First-principles data

Ti3Ta3C5 [Cm] was studied in DFT (r2SCAN), where its E<sub>f</sub> equals -0.91 eV per atom.
Within DFT (r2SCAN), Ti2Mo2N5 [C2/m] is found to have a calculated density of 6.44 g/cm³, an atomisation energy per atom of 6.07 eV per atom and a N(E<sub>F</sub>) of 0.25 per eV per atom.
Within DFT (r2SCAN), the (01-11) facet of trigonal intermetallic Ru<sub>2</sub>PtSn<sub>6</sub> [P-3m1] is found to have an E<sub>vac</sub> − E<sub>F</sub> of 4.44 eV.
MnSe [P63mc] was studied in r²SCAN+rVV10, where its atomic volume equals 24.7 A^3/atom. When it is measured, the volume is 24.70 Å³/atom (diffraction).
Within DFT (r2SCAN), tetragonal lutetium titanium tantalum silicide Lu<sub>2</sub>TiTa<sub>2</sub>Si<sub>4</sub> [P4<sub>1</sub>] is found to have a bulk modulus B of 150 GPa.
α-GeSe [Pnma] was studied in G0W0@r²SCAN (with r²SCAN's spin-orbit coupling added), where its computed lowest direct G₀W₀ quasiparticle gap including SOC equals 1.54 eV and its lowest direct bandgap relative to the fundamental bandgap (one-shot GW with spin-orbit interaction) equals 0.00 eV.
triclinic Na<sub>2</sub>ZnSiSe<sub>3</sub>S [P1] was studied in hybrid DFT (HSE06), where its computed E<sub>g</sub>^dir equals 3.51 eV.
Within hybrid DFT (HSE06), orthorhombic Na<sub>2</sub>NbIO<sub>7</sub> [Imma] is found to have a computed E<sub>g</sub>^dir of 4.22 eV.